Simulation summary

AlB2-type niobium diboride ((11-20) in-plane biaxial strain of +2%, no out-of-plane cell relaxation) was studied in PBE, where its density of states within about 0.2 eV of the Fermi level equals 0.381 states/eV per atom, its mean Fermi velocity equals 7.496 10⁵ m/s, its Drude plasma energy (mean over directions) equals 8.031 eV, its resistivity times mean free path, ρλ (mean over directions) equals 6.278 10⁻¹⁶ Ω m², its energy relative to the unstrained cell equals 15.19 meV/atom and its mean in-plane stress, positive in tension equals 12.61 GPa.

Within LDA, Ti4V2CN [P-3m1] (remark: doubtful: it includes the strain energy of another functional's geometry) is found to have an energy of formation of -0.68 eV/atom.

Within PBEsol, rock-salt lithium chloride [Fm-3m] ((110) in-plane biaxial strain of +1.5%) (remark: without LO-TO splitting) is found to have a top optical phonon of 203 cm-1. As measured, LiCl (Fm-3m) has a highest zone-centre phonon of 201 cm⁻¹ (film, far-infrared transmission).

Within PBEsol, TaWGe4 (tantalum tungsten germanide) [P4/mmm] (with the lattice vectors of TaWSi4) is found to have a theoretical band gap of 0.00 eV.

platinum (Pt) was studied in PET-OMat-S (machine-learned potential), where its volume equals 15.6 Å³/atom. Measurements on it find a volume of 15.09 Å³/atom (diffraction).

Within PET-OMAD-S (machine-learned potential), calcium carbide (CaC2) [I4/mmm] ((100) in-plane biaxial strain of +0.8%) (remark: without LO-TO splitting) is found to have a top optical phonon of 1849 cm-1. Measurements on unstrained CaC2 (I4/mmm) find a highest zone-centre phonon of 1860 cm⁻¹ (powder).

AgAl3 intermetallic [P-6m2] was studied in PBEsol, where its lattice constant a equals 2.893 Å, its lattice constant c equals 9.011 Å, its density equals 4.801 g/cm³ and its mean distance to the nearest neighbour equals 2.795 Å.

CaAg3 intermetallic [Pm-3m] was studied in PBEsol, where its energy of formation equals -0.12 eV/atom.

Within PBEsol, CaCu2Si2 (calcium copper silicide) [I4/mmm] is found to have a resistivity from phonons at 300 K (in the basal plane) of 9.587 μΩ cm, a resistivity from phonons at 300 K (along c) of 6.684 μΩ cm, an electron-phonon coupling constant λ of 0.262 and an electrons' mean free path at 300 K of 14.86 nm.

Al4NAs3 [I-42m] was studied in HSE06@PBE, where its theoretical band gap equals 1.39 eV.

Cd2BeSeTe2 [I-4m2] was studied in PBEsol, where its hole mass (harmonic mean over directions) equals 0.210 m_e, its shear modulus (Hill average) equals 20.02 GPa, its Young's modulus (Hill average) equals 53.05 GPa, its elastic constant C11 equals 79.93 GPa and its elastic constant C12 equals 26.16 GPa.

Within r²SCAN, T2-MgAl2C2 is found to have a volume of 11.4 Å³/atom. Experimentally, MgAl2C2 (P-3m1) has a volume of 11.49 Å³/atom (298 K, diffraction).